First-principles data

Formula & Symmetry & Case & Functional & Remark & Result & lab value \\
\hline
ScO (11-20) surface & R-3m & 9.8 Å thick film & PBEsol & - & surface energy 1.17 J/m2 & - \\
Sr2CuO2Cl & R-3m & S substituting for O, 1 in 8 & PBEsol & - & substitution energy 2.42 eV & - \\
K2FeC4O4 & Fddd & Re substituting for Fe, 1 in 4 & r²SCAN+rVV10 & - & net spin moment of the cell 1 μB; largest spin moment on one atom 0.042 μB & - \\
Ga$_5$Al$_2$P$_4$Sb$_3$ & Cm & substitutional S on the Sb site (site 2 of 3), 1 out of 9 & r2SCAN & doubtful & substitution energy -0.47 eV & - \\
LaAuGa$_2$ & R-3m & substitutional Ge on the Ga site, 1 out of 16 & PET-OMAD-S (machine-learned potential) & - & substitution energy -0.19 eV & - \\
NiTe & I4/m & - & PBEsol & - & volume 19.4 Å³/atom & NiTe (P63/mmc): volume 18.15 Å³/atom (diffraction) \\
ZrNi2Si2 & I4/mmm & (100) surface, 11.2 Å film & HSE06 & - & density of states within about 0.2 eV of the Fermi level 0.514 states/eV per atom & - \\
AgIn2 & Fm-3m & neutral O interstitial, 24-atom cell & SOGGA & - & density of states within about 0.4 eV of the Fermi level 0.351 states/eV per atom & - \\